With r2SCAN, we obtain for NbW2Si6 in C222 a volume of 13.7 Å³ per atom.
Calculations on MoSTe in R3m (-2.4% biaxial strain in the (0001) plane) with r2SCAN+D3(BJ) (remark: without LO-TO splitting) yield a highest zone-center phonon frequency of 428 cm⁻¹.
Calculations on AuFeSe2 in R3m with PBE yield a net magnetic moment of 0.93 μB per atom.
With MACE-MPA-0 (machine-learned potential), we obtain for HfZr2Ni3Al3 in Amm2 a volume of 15.9 Å³ per atom.
With PBE, we obtain for TlInSSe in P4/mmm (+3.6% biaxial strain in the (100) plane) a density of states within about 0.2 eV of the Fermi level of 0.540 states/eV per atom, a mean Fermi velocity of 6.776 10⁵ m/s, an energy relative to the unstrained cell of 13.15 meV/atom and a mean in-plane stress, positive in tension of 2.307 GPa.
Calculations on TiAl3O6 in R3 with PBE yield a volume of 9.3 Å³ per atom.
Calculations on RuIrGeSi in Pmn21 with WC (remark: doubtful: it includes the strain energy of another functional's geometry) yield a formation energy of -0.48 eV per atom.
With PET-OMAD-S (machine-learned potential), we obtain for LiCsBr2 in P4/mmm a volume of 29.4 Å³ per atom.
Calculations on TiNbN2 in R-3m with PBE (remark: without LO-TO splitting) yield a highest zone-center phonon frequency of 545 cm⁻¹.
With PBE, we obtain for Co3Ni3Cd2C2 in P4mm (+0.5% biaxial strain in the (110) plane) a volume of 11.4 Å³ per atom.
Calculations on GeZrTi2O8 in Cmm2 (on the lattice of HfZrTi2O8) with WC yield a calculated band gap of 1.45 eV.
Calculations on Nb2PbS in Imm2 with revTPSS (remark: doubtful: it includes the strain energy of another functional's geometry) yield a formation energy of -0.24 eV per atom.
Calculations on SiGe in Imm2 with PBE yield a lowest optical phonon at the zone centre (negative if imaginary) of 88.75 cm⁻¹.
Calculations on CoAl3 in Pm-3m (+1.2% uniaxial strain along [111]) with SevenNet-l3i5 (machine-learned potential) yield an energy relative to the unstrained cell of 0.787 meV/atom and a uniaxial stress, positive in tension of 1.541 GPa.
With PBE, we obtain for Pb3STe2 in P-3m1 a lattice constant a of 4.507 Å, a lattice constant c of 11.06 Å, a density of 7.759 g/cm³ and a mean distance to the nearest neighbour of 3.156 Å.
Calculations on Si2CGe in Pmn21 (+1.5% biaxial strain parallel to (001)) with PBEsol (remark: doubtful) yield an energy relative to the unstrained cell of 5.874 meV/atom.
With AM05, we obtain for SnSi6C4Ge3 in R3m a calculated band gap of 0.00 eV.
Calculations on Ba2BiTaO6 in Pmm2 with rev-vdW-DF2 yield a volume of 17.7 Å³ per atom.
With EAM (force field), we obtain for fcc elemental silver a shear modulus (Hill average) of 29.84 GPa, a Young's modulus (Hill average) of 81.70 GPa, an elastic constant C11 of 124.7 GPa, an elastic constant C12 of 93.78 GPa and an elastic constant C44 of 46.24 GPa. Experimentally, Ag (Fm-3m) has a shear modulus of 28 GPa (approximate), a Young's modulus of 76 GPa (fcc), a C11 of 124 GPa (A1, single crystal, 298 K, adiabatic), a C12 of 92 GPa (cubic, 298 K) and a C44 of 45.4 GPa (fcc, single crystal, 298 K, adiabatic).
Calculations on La7Pt3 in P63mc with MACE-MPA-0 (machine-learned potential) yield a formation energy of -0.79 eV per atom.
Calculations on titania in P42/nmc with HSE06 yield a calculated band gap of 3.91 eV. When TiO2 (anatase, I41/amd) is measured, the band gap is 3.18 eV.
Calculations on bcc iron in Im-3m with PBE yield a net magnetic moment of 2.09 μB per atom. Experimentally, Fe (Im-3m) has a saturation moment per atom of 2.2 μB (bulk).
Calculations on an isolated sheet of Sn2SSe3 with HSEsol (remark: doubtful) yield an electron affinity of 5.10 eV.
With PBE+D3(BJ), we obtain for NbSn2S6 in P-3m1 (fixed VSn2S6 cell) a mean distance to the nearest neighbour of 2.534 Å and a mean distance from the Nb site to its 6 nearest neighbours of 2.509 Å.
With EAM (force field), we obtain for Fe3PtPd4 in P4/mmm a bulk modulus of 186 GPa.
With PBE, we obtain for C11b niobium disilicide a volume of 14.8 Å³ per atom. As measured, NbSi2 (P6222) has a volume of 14.60 Å³/atom (diffraction).
With LDA, we obtain for Al4GaN5 in R3m a mean electron effective mass of 0.38 electron masses.
Calculations on 3C-germanium carbide (uniaxial strain ∥ [111]: +3.6%) with PBE yield a volume of 12.6 Å³ per atom.
Calculations on In3Ga2Sb5 in Cm (uniaxial strain ∥ [100]: +2.4%) with r2SCAN yield a volume of 33.1 Å³ per atom.
With PBEsol, we obtain for IrCoSi2 in P21 (-1.2% uniaxial strain along [001]) a calculated band gap of 0.00 eV.
Calculations on Ga8Se5S3 in P3m1 with PBE+D3(BJ) yield a volume of 23.3 Å³ per atom.
With PET-OMat-S (machine-learned potential), we obtain for PtNiSi2 in P4mm a formation energy of -0.48 eV per atom.